First-principles data

We ran GGA-PBEsol on tetragonal MgHfZrAg (P4mm, No. 99) and found that its volume is 20.3 Å^3/atom.
We ran r²SCAN on tetragonal Hf3Mn2Pd (P4/mmm, No. 123) (+1% isotropic strain within the (110) plane) and found that its volume is 16.5 Å^3/atom.
When orthorhombic Y2GaAl4Si (Amm2, No. 38) (+0.75% isotropic strain within the (001) plane) is calculated with GGA-PBEsol, the volume is 18.6 Å^3/atom.
We ran SevenNet-l3i5 (machine-learned potential) on rhombohedral Rh4Sb4SeS3 (R3, No. 146) and found that its volume is 19.3 Å^3/atom.
We ran r²SCAN on orthorhombic Ga5NSb4 (Imm2, No. 44) and found that its volume is 24.6 Å^3/atom.
We ran HSE on orthorhombic ordered In0.4Ga0.6P (Imm2, No. 44) (-0.8% isotropic strain within the (100) plane) and found that its volume is 22.1 Å^3/atom.
When triclinic Al7N3Sb2As2 (P1, No. 1) is calculated with r²SCAN, the volume is 17.5 Å^3/atom.
When IrRh2Pt12 (I4/m) (at 20 GPa) is calculated with SevenNet-0 (machine-learned potential), the volume is 14.4 Å^3/atom.
We ran GGA-PBEsol on trigonal Zr3TaAl2C2 (P-3m1, No. 164) and found that its volume is 16.2 Å^3/atom.
We ran MEAM (force field) on monoclinic Mn3Fe2Co (Cm, No. 8) and found that its volume is 11.8 Å^3/atom.
When Sc3Pb7 (Cmmm) is calculated with HSE, the volume is 26.4 Å^3/atom.
When trigonal Sr3Ta2TiO9 (P-3m1, No. 164) is calculated with HSE, the volume is 12.7 Å^3/atom.
We ran HSE06+D3 on triclinic C2H6N10O2 (P-1, No. 2) and found that its volume is 9.0 Å^3/atom. In experiments on it, the volume is 8.77 Å³/atom (298 K, diffraction).
We ran DFT-LDA on TaNiTe5 (Cmcm) and found that its volume is 25.1 Å^3/atom.
We ran PET-OMAD-S (machine-learned potential) on Cu3SbSe4 (I-42m) (-2.25% biaxial strain in the (110) plane) and found that its volume is 21.7 Å^3/atom. When unstrained Cu3SbSe4 (I-42m) is measured, the volume is 22.59 Å³/atom (diffraction).
We ran r2SCAN+D3(BJ) on triclinic C10H6Te2 (P-1, No. 2) (remark: doubtful: the cell isn't fully relaxed) and found that its volume is 12.6 Å^3/atom. In the lab, C10H6Te2 (P-1) shows a volume of 13.11 Å³/atom (298 K, diffraction).
We ran r²SCAN on In2AlGaS4 (C2) (C2 order with 33% unlike pairs) and found that its volume is 24.8 Å^3/atom.
When tetragonal Co6IrPt (P4/mmm, No. 123) is calculated with SevenNet-l3i5 (machine-learned potential), the volume is 11.7 Å^3/atom.
We ran EAM (force field) on cubic Ni6PtPd (Fm-3m, No. 225) and found that its volume is 11.7 Å^3/atom.
When cubic HfAgCuAl (F-43m, No. 216) is calculated with GGA-PBEsol, the volume is 15.9 Å^3/atom.
When cubic Ti2MnFe (Fm-3m, No. 225) is calculated with r²SCAN (remark: doubtful), the volume is 13.0 Å^3/atom.
We ran rev-vdW-DF2 on trigonal TiMn2Se6 (P-3m1, No. 164) (P = 3 GPa) and found that its volume is 19.1 Å^3/atom.
When tetragonal In2SnS (I-42d, No. 122) (+1.5% isotropic strain within the (001) plane) is calculated with MACE-MPA-0+D3(BJ) (machine-learned potential), the volume is 30.7 Å^3/atom.
When C22H14 (P-1) is calculated with SevenNet-0+D3(BJ) (machine-learned potential), the volume is 8.8 Å^3/atom. Experiment gives it a volume of 9.61 Å³/atom (103 K, diffraction).
When wurtzite ZnS (P63mc) (+3% biaxial strain in the (11-20) plane) is calculated with CHGNet 0.3.0 (machine-learned potential), the volume is 20.9 Å^3/atom. As measured, unstrained ZnS (P63mc) has a volume of 19.81 Å³/atom (diffraction).
We ran PET-OMat-S (machine-learned potential) on scheelite SrWO4 (I41/a) and found that its volume is 15.3 Å^3/atom.
We ran MACE-MPA-0+D3(BJ) (machine-learned potential) on monoclinic C14H10Br2 (P21/c, No. 14) (P = 1.5 GPa) (remark: doubtful: it relaxed to a cell whose proportions differ from the given one's by over 8%) and found that its volume is 10.8 Å^3/atom. Experiment gives C14H10Br2 (P21/c) at ambient pressure a volume of 11.83 Å³/atom (293 K, diffraction).
When triclinic C16H11N3 (P-1, No. 2) (P = 1 GPa) is calculated with r2SCAN+D3(BJ), the volume is 8.9 Å^3/atom. In the lab, C16H11N3 (P-1) at ambient pressure shows a volume of 9.89 Å³/atom (293 K, diffraction).
We ran r²SCAN on CaIrO3-type Fe2O3 (-0.8% isotropic strain within the (001) plane) and found that its volume is 9.5 Å^3/atom. Experimentally, unstrained Fe2O3 (R-3c) has a volume of 10.06 Å³/atom (diffraction).
When monoclinic ZrScCu2Si2 (P21/m, No. 11) is calculated with r²SCAN, the volume is 15.5 Å^3/atom.
We ran HSE on monoclinic Na2HgSiSSe3 (Cm, No. 8) and found that its volume is 25.5 Å^3/atom.
When monoclinic Mg4WTe3O16 (C2, No. 5) (-2% isotropic strain within the (001) plane) is calculated with PET-OMAD-S+D3(BJ) (machine-learned potential), the volume is 10.8 Å^3/atom.